Computed values

Calculations on CuAl7 [#12] (at 6 GPa) with PBEsol yield a unit cell dimension a of 9.505 Å, a unit cell dimension b of 5.504 Å, a lattice parameter c of 4.726 Å, a crystallographic density Dx of 3.594 g/cc, an average nearest-neighbor distance of 2.703 Å and a distance from copper to the closest atom in its first coordination shell of 2.685 Å. Calculations on Ni3Al2 [#123] with PBEsol yield a unit cell dimension a of 2.879 Å, a lattice parameter c of 13.80 Å, a crystallographic density Dx of 6.678 g/cc, an average nearest-neighbor distance of 2.451 Å, a distance from aluminum to the closest atom in its first coordination shell of 2.422 Å and a maximum distance from Al to its first-shell neighbors of 2.879 Å. Calculations on KLiBr3 [#167] with PBE yield a unit cell dimension a of 7.893 Å, a lattice parameter c of 16.11 Å, a crystallographic density Dx of 3.275 g/cc and an average nearest-neighbor distance of 2.844 Å. Calculations on Ti8Si5Ge3 [C2/m] (-2% biaxial strain in the (100) plane) with PBE yield a unit cell dimension a of 8.968 Å, a unit cell dimension b of 7.181 Å, a lattice parameter c of 8.254 Å, a crystallographic density Dx of 5.107 g/cc, an average nearest-neighbor distance of 2.593 Å and a distance from titanium to the closest atom in its first coordination shell of 2.568 Å. With PBEsol, we obtain for Nb2CN [#166] ((10-10) in-plane biaxial strain of -0.5%) a unit cell dimension a of 3.130 Å, a lattice parameter c of 15.27 Å, a crystallographic density Dx of 8.182 g/cc, an average nearest-neighbor distance of 2.181 Å, a distance from carbon to the closest atom in its first coordination shell of 2.157 Å and a maximum distance from C to its first-shell neighbors of 2.162 Å. With PBE, we obtain for Mn (manganese) [#69] (at 5 GPa) a unit cell dimension a of 2.744 Å, a unit cell dimension b of 3.959 Å, a lattice parameter c of 4.035 Å, a crystallographic density Dx of 8.326 g/cc, an average nearest-neighbor distance of 2.408 Å and a distance from manganese to the closest atom in its first coordination shell of 2.408 Å. Experiment gives Mn (cubic) at ambient pressure a density of 7.42 g/cm³ (298 K). With PBE, we obtain for Si2GeO6 [#5] (+1% uniaxial deformation along [010]) a unit cell dimension a of 8.770 Å, a unit cell dimension b of 5.044 Å, a lattice parameter c of 5.554 Å, a crystallographic density Dx of 3.039 g/cc, an average nearest-neighbor distance of 1.642 Å and a distance from germanium to the closest atom in its first coordination shell of 1.744 Å. With r2SCAN, we obtain for TaMoCN [#156] a unit cell dimension a of 2.925 Å, a lattice parameter c of 17.31 Å, a crystallographic density Dx of 11.76 g/cc and an average nearest-neighbor distance of 2.209 Å. With PBE, we obtain for Ti3VSi8 [#8] a unit cell dimension a of 7.025 Å, a unit cell dimension b of 7.156 Å, a lattice parameter c of 6.918 Å, a crystallographic density Dx of 4.139 g/cc, an average nearest-neighbor distance of 2.490 Å and a β angle of the conventional unit cell of 104.7 °. With LDA, we obtain for a 2D sheet of NiSBr (uniaxial strain εxx = +3%, x ∥ shortest lattice vector) a unit cell dimension a of 3.407 Å, a unit cell dimension b of 4.499 Å, an average nearest-neighbor distance of 2.278 Å, a thickness between the outermost atoms of 5.213 Å, a distance from sulfur to the closest atom in its first coordination shell of 2.229 Å and a maximum distance from S to its first-shell neighbors of 2.297 Å. With PBE, we obtain for W2MoO9 [#164] a unit cell dimension a of 5.414 Å, a lattice parameter c of 6.629 Å, a crystallographic density Dx of 5.996 g/cc, an average nearest-neighbor distance of 1.912 Å, a distance from tungsten to the closest atom in its first coordination shell of 1.917 Å and a maximum distance from W to its first-shell neighbors of 1.917 Å. With PBEsol, we obtain for MgHg3ZnTe5 [Imm2] (+0.75% biaxial strain in the (100) plane) a unit cell dimension a of 4.513 Å, a unit cell dimension b of 4.578 Å, a lattice parameter c of 32.16 Å, a crystallographic density Dx of 6.645 g/cc, an average nearest-neighbor distance of 2.765 Å and a distance from zinc to the closest atom in its first coordination shell of 2.668 Å. With PBE, we obtain for GeHf5N8 [I-4] a unit cell dimension a of 7.491 Å, a lattice parameter c of 6.653 Å, a crystallographic density Dx of 9.582 g/cc, an average nearest-neighbor distance of 1.986 Å, a distance from nitrogen to the closest atom in its first coordination shell of 1.913 Å and a maximum distance from N to its first-shell neighbors of 2.243 Å. Calculations on Sn2CO2 [I-4m2] (at 1.5 GPa) with PBEsol yield a unit cell dimension a of 3.473 Å, a lattice parameter c of 11.61 Å, a crystallographic density Dx of 6.677 g/cc, an average nearest-neighbor distance of 2.030 Å, a distance from oxygen to the closest atom in its first coordination shell of 2.002 Å and a maximum distance from O to its first-shell neighbors of 2.002 Å. Calculations on CuFeMo2O8 [#15] with PBE+U yield a unit cell dimension a of 9.345 Å, a unit cell dimension b of 11.53 Å, a lattice parameter c of 4.972 Å and a β angle of the conventional unit cell of 90.60 °. With PBEsol, we obtain for Cs3CeBr6 [#225] (at 1.5 GPa) a unit cell dimension a of 12.03 Å, a crystallographic density Dx of 3.884 g/cc and an average nearest-neighbor distance of 3.143 Å. With PBEsol, we obtain for ordered Zn0.5Hg0.5Se0.5Te0.5 [#160] a unit cell dimension a of 4.291 Å, a lattice parameter c of 21.34 Å, a crystallographic density Dx of 6.920 g/cc and an average nearest-neighbor distance of 2.593 Å. With r2SCAN, we obtain for cubic cobalt hexafluorozirconate a unit cell dimension a of 8.050 Å, a crystallographic density Dx of 3.364 g/cc and an average nearest-neighbor distance of 2.012 Å. As measured, CoZrF6 (Fm-3m) has a = 7.989 Å (diffraction). Calculations on PtNi3GeSi3 [Pm] with PBEsol yield a unit cell dimension a of 5.265 Å, a unit cell dimension b of 3.421 Å, a lattice parameter c of 5.740 Å, a crystallographic density Dx of 8.481 g/cc, an average nearest-neighbor distance of 2.319 Å and a β angle of the conventional unit cell of 90.17 °. Calculations on In4ScAlN6 [#156] (at 15 GPa) with PBEsol yield a unit cell dimension a of 3.358 Å, a lattice parameter c of 16.26 Å, a crystallographic density Dx of 6.435 g/cc, an average nearest-neighbor distance of 2.014 Å, a distance from indium to the closest atom in its first coordination shell of 2.071 Å and a maximum distance from In to its first-shell neighbors of 2.126 Å. With PBEsol, we obtain for ordered ZrSi0.5Ge0.5 [#31] a unit cell dimension a of 3.827 Å, a unit cell dimension b of 6.988 Å, a lattice parameter c of 5.320 Å, a crystallographic density Dx of 6.609 g/cc and an average nearest-neighbor distance of 2.632 Å. With PBEsol, we obtain for Li2SmNd [#225] a unit cell dimension a of 7.654 Å, a crystallographic density Dx of 4.570 g/cc and an average nearest-neighbor distance of 3.314 Å. With rev-vdW-DF2, we obtain for ordered W0.5Mo0.5Se0.75Te1.25 [#156] a unit cell dimension a of 3.444 Å, a lattice parameter c of 27.46 Å, a crystallographic density Dx of 8.444 g/cc and an average nearest-neighbor distance of 2.658 Å. With PBE, we obtain for Mg2Cd [#63] a unit cell dimension a of 3.256 Å, a unit cell dimension b of 15.98 Å, a lattice parameter c of 5.036 Å, a crystallographic density Dx of 4.082 g/cc, an average nearest-neighbor distance of 3.083 Å and a distance from magnesium to the closest atom in its first coordination shell of 3.068 Å.